Computed values

Br1 In1 [Cmcm], keeping the InI lattice by HSE06@PBE -> theoretical E_gap 2.24 eV; vs experimental value: unstrained Br1 In1 (Cmcm): band gap = 2.13 eV (single crystal, 2 K, wavelength-modulated absorption)
ordered NiGe0.5Si0.5 [Pmc21], (001) plane strained biaxially by -1.5% by SevenNet-l3i5 (machine-learned potential) -> cell volume per atom 12.7 Å^3/atom
La3ScO6 [P3m1] by GGA-PBE (remark: doubtful: it includes the strain energy of another functional's geometry) -> ΔEf -3.26 eV atom⁻¹
hcp Cd [P63/mmc], under 6 GPa pressure by r²SCAN -> density of states within about 0.2 eV of the Fermi energy 0.185 states/eV per atom, average vF 14.92 10⁵ m/s
SbBN2 [Amm2] by HSE06@PBE -> theoretical E_gap 1.92 eV
ordered Mg0.25Zn0.75O [P3m1] by WC -> theoretical E_gap 1.09 eV; vs experimental value: Mg0.25Zn0.75O (alloy, wurtzite, P63mc): band gap = 3.8 eV (film, 300 K, optical absorption)
Fe3 Ni3 Pt2 [Pmmm] by EAM (force field) -> cell volume per atom 11.7 Å^3/atom
NbMnPb2Si2 [C2/m] by GGA-PBE (remark: doubtful: it includes the strain energy of another functional's geometry) -> ΔEf 0.31 eV atom⁻¹
CdSe [Fm-3m], +3.6% uniaxial strain along [111], other dimensions held by PW91 (remark: doubtful) -> density of states within about 0.2 eV of the Fermi energy 0.196 states/eV per atom
Al1 As1 Pb1 Se1 [P4/mmm] by GGA-PBE -> B0 57 GPa
Ca1 Cl5 Ti1 [C2/c] by GGA-PBEsol -> highest spin magnetic moment among all atomic sites 0.761 Bohr magnetons
alpha-Si3N4, under 6 GPa pressure by optB88-vdW -> theoretical E_gap 4.78 eV; vs experimental value: Si3N4 (P31c) at ambient pressure: optical gap = 5.6 eV (powder, diffuse reflectance edge)
Au3 Pd1 [I4/mmm] by GGA-PBEsol -> density of states within about 0.2 eV of the Fermi energy 0.325 states/eV per atom, average vF 9.172 10⁵ m/s
Ga4AlN5 [R-3m] by r²SCAN -> theoretical E_gap 1.69 eV; vs experimental value: Al0.2Ga0.8N (alloy, P63mc): optical gap = 3.88 eV (film, n-type, on sapphire, from transmission cut-off near 320 nm, nominal composition, optical transmission)
Ba2 O6 Ru1 Zr1 [Fm-3m] by GGA-PBE -> lattice constant a 8.263 Å, D_calc 6.628 g/cm3, average nearest-neighbor distance ⟨dNN⟩ 2.211 Å, shortest Ru–neighbor distance in the first coordination shell 2.023 Å, maximum first-shell bond length around ruthenium 2.023 Å
Co1 Ir1 [R-3m], under uniaxial strain of +0.8% in the [11-20] direction by GGA-PBE (remark: not the ground state) -> density of states within about 0.2 eV of the Fermi energy 1.427 states/eV per atom, average vF 3.823 10⁵ m/s, degree of spin polarisation around EF -13.30 %, highest spin magnetic moment among all atomic sites 1.530 Bohr magnetons, E_strain 1.038 meV/atom, σ_uniaxial (tensile > 0) 3.293 GPa
Al4Hf3C6 [R-3m], +1.5% biaxial strain in the (0001) plane, other dimensions held by GGA-PBEsol (remark: doubtful: the k-mesh, or the interpolation on it, may be too coarse) -> density of states within about 0.4 eV of the Fermi energy 0.144 states/eV per atom
Mo4S4SeTe3 [Pm] by PBE0@PBE -> theoretical minimum direct band gap 2.275 eV
Se [C2/m], under 3 GPa pressure by PBEsol+D3(BJ) (remark: doubtful) -> density of states within about 0.2 eV of the Fermi energy 0.133 states/eV per atom
Br1 P1 V2 [Amm2] by r²SCAN -> highest spin magnetic moment among all atomic sites 1.958 Bohr magnetons
GaAl2As2P [Cm] by GGA-PBE -> cell volume per atom 22.6 Å^3/atom
Cd1 O4 Sn3 [C2/m], +3.6% (001) biaxial strain, out-of-plane dimension fixed by rev-vdW-DF2 -> E_strain 16.94 meV/atom, average in-plane stress (tensile positive) 4.276 GPa
Co1 Na1 O2 [P-3m1] by GGA-PBE -> structural energy difference relative to the R-3m form 47.46 meV/atom
cubic CaTiO3 [Pm-3m] by GGA-PBEsol (remark: doubtful) -> lowest zone-center optical phonon frequency (negative if imaginary) -136.1 1/cm